crystal, space group, theory, theoretical band gap [eV], measured
Si₂P₂S, "Imm2, orthorhombic", TASK, 2.27, -
aluminum chloride, "R3̄c, rhombohedral", HSE, 4.71, -
LiAlW₄Si₇N₁₆, "R3̄m, rhombohedral", HSE, 2.80, -
monoclinic tantalum ditelluride, "C2/m, monoclinic", r2SCAN+rVV10, 0.00, "band gap 0 eV (metallic, no gap)"